Computed values

Calculations on alpha′-Ag3In (-0.8% isotropic strain within the (111) plane) with PET-OMAD-S (machine-learned potential) yield a lowest Γ-point phonon frequency excluding acoustic modes (imaginary reported as negative) of 90.21 cm^-1.
With HSE06, we obtain for ordered In0.5Ga0.25Al0.25As (space group Pmm2, orthorhombic) (-1.6% isotropic strain within the (100) plane) a computed minimum direct band gap of 1.162 eV.
Calculations on CaHfH6 (space group R-3m, rhombohedral) with PET-OMat-S (machine-learned potential) yield a lowest Γ-point phonon frequency excluding acoustic modes (imaginary reported as negative) of -535.3 cm^-1.
Calculations on Sr3TiO5 (space group I4/mcm, tetragonal) with PBEsol yield a ΔE_f of -3.0 eV atom⁻¹.
With MACE-MPA-0 (machine-learned potential), we obtain for rubidium hexachlorostannate (Rb2SnCl6) (space group P4/mnc, tetragonal) a highest zone-center phonon frequency of the computed cell of 288.3 cm^-1.
Calculations on LaMnZn2 (space group P4/mmm) with r2SCAN yield an average volume per atom of 20 Å³ per atom.
Calculations on Ge2Sc2Se2Te3 (space group Cm) with PET-OMat-S (machine-learned potential) yield a lowest Γ-point phonon frequency excluding acoustic modes (imaginary reported as negative) of -59.40 cm^-1.
With GLLB-SC, we obtain for sodium metasilicate (Na2SiO3) (space group Cmc21, orthorhombic) (-2.4% isotropic strain within the (010) plane) (remark: doubtful) a hole effective mass (harmonic mean over directions) of 3.540 m₀.
With PBE, we obtain for HgZn5S4Se2 (space group Cm, monoclinic) a computed minimum direct band gap of 0.810 eV.
Calculations on ordered AlAs0.4Sb0.6 (space group I-4m2, tetragonal) (+1.5% isotropic strain within the (001) plane) with SevenNet-l3i5 (machine-learned potential) yield an average volume per atom of 28 Å³ per atom.
With SCAN, we obtain for HfTaNbSi6 (space group P2, monoclinic) a density of electronic states g(E) within roughly 0.2 eV on either side of the Fermi level of 0.208 states/eV per atom.
With r2SCAN, we obtain for CuPt-type In0.5Ga0.5As a ΔE_f of -0.4 eV atom⁻¹.
With LDA, we obtain for KMgSb (space group P4/nmm, tetragonal) a unit cell dimension a of 4.720 Å, a lattice parameter c of 8.055 Å, a mass per unit volume of 3.426 g/cm3, an average nearest-neighbor distance of 3.102 Å, a shortest K nearest-neighbour distance of 3.540 Å and a maximum distance from K to its first-shell neighbors of 3.689 Å. In the lab, it shows a = 4.812, c = 8.202 Å.
Calculations on NbW3S8 (space group P-6m2) with LDA (VWN) yield a density of electronic states g(E) within roughly 0.4 eV on either side of the Fermi level of 0.188 states/eV per atom.
With r2SCAN, we obtain for ordered W0.5Mo0.5N (space group Imm2, orthorhombic) (+0.8% isotropic strain within the (010) plane) an average volume per atom of 10 Å³ per atom.
With PBE, we obtain for lithium chloride (LiCl) (space group Pm-3m, cubic) a mass per unit volume of 2.011 g/cm3, an average nearest-neighbor distance of 2.833 Å, a unit cell dimension a of 3.271 Å and a shortest Li–X distance (X any atom) of 2.833 Å. In experiments on LiCl (Fm-3m), the density is 2.1 g/cm³ (298 K).
With PBEsol, we obtain for Sr4AlTaO8 (space group C2/m, monoclinic) (remark: doubtful: it includes the strain energy of another functional's geometry) a ΔE_f of -3.1 eV atom⁻¹.
With SevenNet-l3i5 (machine-learned potential), we obtain for Ni3Sb2PCl (space group C2, monoclinic) (-1% uniaxial deformation along [001]) an energy difference ΔE with respect to the unstrained lattice of 0.364 meV/atom and a uniaxial stress (tension positive) of -0.666 GPa.
Calculations on NiAgIn (space group P3m1) with LDA yield an average volume per atom of 15 Å³ per atom.
Calculations on TiAl5 (space group P-3m1, trigonal) with r2SCAN yield an average volume per atom of 16 Å³ per atom.
Calculations on 15R-SiC (space group R3m) (-0.75% biaxial strain in the (0001) plane) with PBEsol yield a unit cell dimension a of 3.059 Å, a lattice parameter c of 37.85 Å, a mass per unit volume of 3.257 g/cm3, an average nearest-neighbor distance of 1.876 Å, a shortest Si nearest-neighbour distance of 1.875 Å and a maximum distance from Si to its first-shell neighbors of 1.893 Å. Measurements on unstrained SiC (15R, R3m) find a = 3.08, c = 37.82 Å and a density of 3.21 g/cm³.
With r2SCAN+SOC, we obtain for ordered PtGe0.5Si0.5 (space group Pmn21, orthorhombic) (remark: doubtful: it includes the strain energy of another functional's geometry) a ΔE_f of -0.5 eV atom⁻¹.
Calculations on SrCu2PbSe4 (space group Ama2) with PET-OMAD-S (machine-learned potential) yield an average volume per atom of 24 Å³ per atom.
With r2SCAN, we obtain for In2NSe (space group R-3m, rhombohedral) a density of electronic states g(E) within roughly 0.2 eV on either side of the Fermi level of 0.242 states/eV per atom and an average Fermi velocity of 9.619 10⁵ m/s.